Calculated properties

Task: estimate the r2SCAN+D4 result for tetragonal ordered GaTe0.6S0.4 [I4/mmm, No. 139] (at 4 gigapascals).
Answer: electronic density of states near the Fermi level (within about 0.2 eV) 0.316 states/eV per atom

Q: What does GGA-PBEsol give for monoclinic O3W [P2_1/c, No. 14] (remark: doubtful: it includes the strain energy of another functional's geometry)?
A: The ΔH_f is -2.2 eV/atom.
Measurements on it find a formation enthalpy of -842.9 kJ/mol.

Task: estimate the GGA-PBE result for FeB-type SiTi [Pnma, No. 62] (-1.5% equibiaxial strain in (001)).
Answer: electronic density of states near the Fermi level (within about 0.2 eV) 0.315 states/eV per atom, E_strained − E_unstrained 7.287 meV/atom and mean biaxial stress (tension positive) -5.050 GPa

Q: What does GGA-PBEsol give for trigonal IKMgNiO6 [P312, No. 149] (+1.2% equibiaxial strain in (0001))?
A: The CBM effective mass is 0.74 m₀.

Task: estimate the r²SCAN result for monoclinic C5GeSi5Sn [Cm, No. 8] (-1% equibiaxial strain in (001)).
Answer: volume 17 Å^3/atom

Task: estimate the GGA-PBE result for orthorhombic Ag3Cu2NiSn2 [Pmm2, No. 25] (remark: doubtful: it includes the strain energy of another functional's geometry).
Answer: ΔH_f 0.1 eV/atom

Task: estimate the GGA-PBE result for trigonal Al3AsNP [P3m1, No. 156] (same cell size and shape as Ga3NPAs).
Answer: average nearest-neighbor distance 2.195 Å and average distance from the Al site to the atoms in its nearest-neighbour shell 2.290 Å

Q: What does GGA-PBE give for hexagonal Sc2SnV3 [P6_3/mmc, No. 194]?
A: The max. atomic spin moment m_s is 0.000 μ_B.

Task: estimate the GGA-PBEsol result for rhombohedral Al3In2N7Sc2 [R3m, No. 160] (-3% biaxial (0001) strain at constant perpendicular cell length).
Answer: calculated E_gap 0.6 eV

Task: estimate the GGA-PBEsol result for tetragonal Al2CuTi [P4/mmm, No. 123].
Answer: ΔH_f -0.4 eV/atom

Task: estimate the GGA-PBEsol result for tetragonal S5TaV [I4mm, No. 107].
Answer: crystal density 2.997 g/cm^3, average nearest-neighbor distance 2.215 Å, lattice constant a 6.259 Å, c-axis lattice parameter 11.10 Å and average distance from the V site to its 5 nearest neighbors 2.218 Å

Task: estimate the MACE-MPA-0 (machine-learned potential) result for MnFe6Pd [P4/mmm].
Answer: bulk modulus K 153 GPa